Calculated properties

Task: estimate the HSE06 hybrid DFT result for CsZnBO3 (space group P213, cubic).
Answer: V/N 17.2 Å³/atom

Experimentally, CaSiO3 (P-1) has a volume of 13.23 Å³/atom (diffraction).
Task: estimate the r2SCAN meta-GGA result for breyite (CaSiO3).
Answer: V/N 12.5 Å³/atom

Task: estimate the r2SCAN+rVV10 result for PbNi(CN)4 (space group P2/c).
Answer: V/N 16.6 Å³/atom

Measurements on SnF2 (P212121) find a volume of 18.11 Å³/atom (diffraction).
Q: What does r2SCAN+rVV10 give for SnF2 (space group P4/mbm)?
A: The V/N is 16.5 Å³/atom.

Q: What does r2SCAN meta-GGA give for Li6Tl2P (space group P-3m1, trigonal)?
A: The V/N is 16.9 Å³/atom.

Measurements on Fe3Pd (Pm-3m) find a volume of 13.91 Å³/atom (diffraction).
Q: What does GGA-PBE give for Fe3Pd (space group Fm-3m, cubic)?
A: The V/N is 13.0 Å³/atom.

Q: What does r2SCAN meta-GGA give for Pd5CdSe (space group P4/mmm, tetragonal)?
A: The V/N is 16.4 Å³/atom.

Q: What does r2SCAN meta-GGA give for WSI (space group F-43m, cubic)?
A: The V/N is 23.7 Å³/atom.

Q: What does HSE06 hybrid DFT give for GaSiP (space group Cm)?
A: The V/N is 20.3 Å³/atom.

Task: estimate the r2SCAN meta-GGA result for NaAgNb2O6 (space group Pmc21, orthorhombic).
Answer: V/N 12.1 Å³/atom

Task: estimate the vdW-DF-cx result for KBaTeBr (space group R3m, rhombohedral).
Answer: V/N 40.1 Å³/atom

Task: estimate the r2SCAN meta-GGA result for SrAuAs (space group P63/mmc).
Answer: V/N 24.8 Å³/atom

Q: What does r2SCAN meta-GGA give for LaNiGe (space group I41md)?
A: The V/N is 21.1 Å³/atom.

Q: What does r2SCAN+rVV10 give for half-Heusler MgNiBi (space group F-43m, cubic)?
A: The V/N is 19.6 Å³/atom.

Task: estimate the GGA-PBE result for Pd3AgH (space group Pm-3m).
Answer: V/N 13.2 Å³/atom

Q: What does r2SCAN meta-GGA give for CsMg2Bi2 (space group I4/mmm)?
A: The V/N is 34.8 Å³/atom.